Simulation summary

Formula & Space group & System & Method & Result & experimental value \\
\hline
HfZr$_3$O$_8$ & P$\bar{4}$m2 & -1.6% isotropic strain within the (001) plane & DFT (PBEsol) & lattice constant a 3.522 angstrom; lattice parameter c 10.42 angstrom; density 7.454 g/cc; mean nearest-neighbour (NN) spacing 2.056 angstrom; shortest bond length from Zr to its first coordination sphere 2.057 angstrom; maximum first-shell Zr–neighbour separation r$_{max}$ 2.059 angstrom & - \\
Cu$_{11}$Ni & P$\bar{6}$m2 & - & PET-OMat-S (machine-learned potential) & elastic stiffness coefficient c$_{44}$ 42.26 GPa & - \\
ZrSiCSn & P3m1 & - & DFT (LDA) & Fermi-level density of states 0.541 states/eV per atom & - \\
AgBiSe$_2$ & P3m1 & - & PBE+D3(BJ) & mean atomic volume 30.8 Å^3/atom & AgBiSe2 (R-3m): volume = 24.77 Å³/atom (diffraction) \\
NaNbO3 & Pna21 & +1.5% biaxial strain in the (001) plane & DFT (LDA) & mean atomic volume 11.5 Å^3/atom & unstrained NaNbO3 (Pbcm): volume = 11.92 Å³/atom (diffraction) \\
hexagonal close-packed Nb & - & - & DFT (PBEsol) & mean atomic volume 18.0 Å^3/atom & Nb (Im-3m): volume = 18.07 Å³/atom (diffraction) \\
CuBO$_2$ & P2$_1$/c & - & DFT (PBEsol) & directional harmonic mean hole mass ⟨1/m$_h$*⟩⁻¹ 2.578 mₑ & - \\
Ag$_2$PbAsI & P3m1 & +0.75% isotropic strain within the (0001) plane & PBE+D3 & calculated minimum vertical band gap 0.612 eV & - \\
EuCaBi & I4/mmm & - & DFT (PBEsol) & mean atomic volume 31.9 Å^3/atom & - \\
PtTi$_2$ & Fm$\bar{3}$m & - & DFT (PBEsol) & density 8.751 g/cc; mean nearest-neighbour (NN) spacing 2.617 angstrom; lattice constant a 6.044 angstrom; mean distance d$_{avg}$ of the 4 nearest atoms from the Ti site 2.617 angstrom & - \\
double perovskite Ba$_2$NiWO$_6$ & - & - & DFT (r2SCAN) & net magnetic moment μ 0.19 Bohr magnetons per atom & - \\
Mg2Al5 & I4/mmm & +2.4% uniaxial strain along [110], other dimensions held & DFT (PBEsol) & average DOS within approximately ±0.2 eV of the Fermi level 0.393 states/eV per atom; total energy per atom referenced to zero strain 3.113 meV per atom; σ (uniaxial, tension positive) 2.630 GPa & - \\